{"formula": "wurtzite CdSe", "sg": "P63mc", "xc": "SevenNet-l3i5 (machine-learned potential)", "volume per atom [Å³/atom]": 30, "experimental value": "volume = 28.05 Å³/atom (diffraction)"}
{"formula": "CrMnSi₂", "sg": "P2₁, monoclinic", "case": "+1% strain applied along the [010] axis", "xc": "PBE", "volume per atom [Å³/atom]": 12}
{"formula": "InGaAl₂O₆", "sg": "R3, rhombohedral", "xc": "PBE", "volume per atom [Å³/atom]": 10}
{"formula": "Zr₃Ag₄Ge₂", "sg": "P-62m, hexagonal", "case": "(0001) biaxial strain, ε = -3%", "xc": "PET-OMat-S (machine-learned potential)", "volume per atom [Å³/atom]": 18}
{"formula": "ordered MoS₁.₅Se₀.₅", "sg": "P3m1, trigonal", "case": "-3% strain applied along the [1-100] axis", "xc": "PBE+D3(BJ)", "volume per atom [Å³/atom]": 18}
{"formula": "fcc tin", "xc": "LDA+SOC", "remark": "doubtful: the k-mesh, or the interpolation on it, may be too coarse", "volume per atom [Å³/atom]": 26, "experimental value": "Sn (I41/amd): volume = 27.06 Å³/atom (298 K, diffraction)"}
{"formula": "MoSTe", "sg": "P6₃mc, hexagonal", "xc": "r2SCAN+D3(BJ)", "volume per atom [Å³/atom]": 21}
{"formula": "rutile germanium dioxide", "xc": "PBE", "volume per atom [Å³/atom]": 10, "experimental value": "volume = 9.22 Å³/atom (diffraction)"}
{"formula": "Hf₃Sn", "sg": "Fm-3m, cubic", "xc": "PW91", "volume per atom [Å³/atom]": 22}
{"formula": "Ba₂ZrSnO₆", "sg": "P4/mmm, tetragonal", "case": "(001) biaxial strain, ε = -1.2%", "xc": "rigid-ion Morse (force field)", "volume per atom [Å³/atom]": 14}
{"formula": "LiCuSn2", "sg": "P-3m1", "xc": "PBE", "volume per atom [Å³/atom]": 21}
{"formula": "Rh₃Si₂", "sg": "P-3m1, trigonal", "case": "(0001) biaxial strain, ε = -2%", "xc": "MACE-MPA-0 (machine-learned potential)", "volume per atom [Å³/atom]": 14}